DFT results

Calculations on tellurium on the antimony site (Te_Sb) in CsHgSb in P6_3/mmc (1 out of 8) with DFT-PBEsol yield a unit cell dimension a of 4.896 angstrom, a c-axis lattice parameter of 11.39 angstrom, a mean dopant-site bond length (CN = 3) of 2.974 angstrom and a lattice volume change on a per-atom basis of 0.447 %. With DFT-PBE, we obtain for selenium on the tellurium site (Se_Te) in zinc-blende CdTe (1 out of 16) a unit cell dimension a of 6.569 angstrom, a mean dopant-site bond length (CN = 4) of 2.714 angstrom and a lattice volume change on a per-atom basis of -1.180 %. With DFT-PBEsol, we obtain for O substituting for N (site 5 of 5) in ZrNb5CN5 in P3m1 (20% O) a unit cell dimension a of 2.994 angstrom, a c-axis lattice parameter of 16.67 angstrom, a mean dopant-site bond length (CN = 6) of 2.299 angstrom and a lattice volume change on a per-atom basis of 0.507 %. Calculations on zinc on the aluminum site (Zn_Al) in In3Al3SbP2As3 in P31m (1 out of 9) with DFT-PBEsol yield a unit cell dimension a of 7.159 angstrom, a c-axis lattice parameter of 6.848 angstrom, a mean dopant-site bond length (CN = 4) of 2.468 angstrom and a lattice volume change on a per-atom basis of -0.457 %. Calculations on Ga substituting for Zn in C15 MgZn2 in Fd-3m (1 in 16) with DFT-PBE yield a unit cell dimension a of 7.403 angstrom, a mean dopant-site bond length (CN = 6) of 2.647 angstrom and a lattice volume change on a per-atom basis of 0.747 %. With DFT (r2SCAN), we obtain for Pt substituting for Co in CoSb3 in Im-3 (1 in 8) a unit cell dimension a of 9.116 angstrom, a mean dopant-site bond length (CN = 6) of 2.651 angstrom and a lattice volume change on a per-atom basis of 2.130 %. With DFT (r2SCAN), we obtain for zinc on the aluminum site (Zn_Al) (next to 9 Al and 3 Nb) in NbMoAl10 in R-3 (2.5% Zn substitution) a unit cell dimension a of 4.953 angstrom, a c-axis lattice parameter of 26.32 angstrom, a mean dopant-site bond length (CN = 12) of 2.802 angstrom and a lattice volume change on a per-atom basis of -0.024 %. Calculations on aluminum on the silicon site (Al_Si) (site 2 of 2) in GeSi5N8 in I-4 (1 out of 10) with DFT-PBE yield a unit cell dimension a of 6.556 angstrom, a c-axis lattice parameter of 6.642 angstrom, a mean dopant-site bond length (CN = 4) of 1.891 angstrom and a lattice volume change on a per-atom basis of 1.499 %. With DFT (LDA), we obtain for Ti3O5 in Cmcm a unit cell dimension a of 3.736 angstrom, a lattice constant b of 9.680 angstrom, a c-axis lattice parameter of 9.720 angstrom, a crystallographic density Dx of 4.225 g cm⁻³, a mean nearest-neighbour distance of 1.900 angstrom and a min. internuclear distance of 1.868 angstrom. Experimentally, Ti3O5 (Cmcm) has a = 3.747, b = 9.465, c = 9.715 Å (diffraction, on the paper's own axes). Experimentally, Ti3O5 (monoclinic, C2/m) has a density of 4.24 g/cm³ (X-ray density). With DFT-PBEsol, we obtain for silicon on the indium site (Si_In) in ScInN2 in P4/mmm (1 out of 8) a unit cell dimension a of 3.191 angstrom, a c-axis lattice parameter of 4.599 angstrom, a mean dopant-site bond length (CN = 6) of 2.053 angstrom and a lattice volume change on a per-atom basis of -1.935 %. With DFT-PBE, we obtain for rutile IrO2 a unit cell dimension a of 4.524 angstrom, a c-axis lattice parameter of 3.176 angstrom, a crystallographic density Dx of 11.46 g cm⁻³, a mean nearest-neighbour distance of 1.973 angstrom and a min. internuclear distance of 1.973 angstrom. In the lab, it shows a = 4.51, c = 3.15 Å (rutile) and a density of 11.7 g/cm³ (tetragonal, 298 K). With DFT (r2SCAN), we obtain for CdCr2S4 in I41/amd a unit cell dimension a of 7.271 angstrom and a c-axis lattice parameter of 10.29 angstrom. Calculations on silicon on the phosphorus site (Si_P) in InAlPAs in Pmm2 (1 out of 8) with DFT-PBEsol yield a unit cell dimension a of 4.068 angstrom, a lattice constant b of 4.094 angstrom, a c-axis lattice parameter of 5.798 angstrom, a mean dopant-site bond length (CN = 4) of 2.491 angstrom and a lattice volume change on a per-atom basis of 0.641 %. With DFT-PBEsol, we obtain for Hg2Zn3S2Se3 in Cm a unit cell dimension a of 6.986 angstrom, a lattice constant b of 4.034 angstrom and a c-axis lattice parameter of 16.91 angstrom. Calculations on sulfur on the phosphorus site (S_P) in Pd3In2PCl in R3m (1 out of 4) with DFT-PBEsol yield a unit cell dimension a of 5.715 angstrom, a c-axis lattice parameter of 13.81 angstrom, a mean dopant-site bond length (CN = 3) of 2.302 angstrom and a lattice volume change on a per-atom basis of 0.318 %. With DFT-PBE, we obtain for Ga2AsSb in P3m1 a unit cell dimension a of 4.224 angstrom and a c-axis lattice parameter of 6.960 angstrom.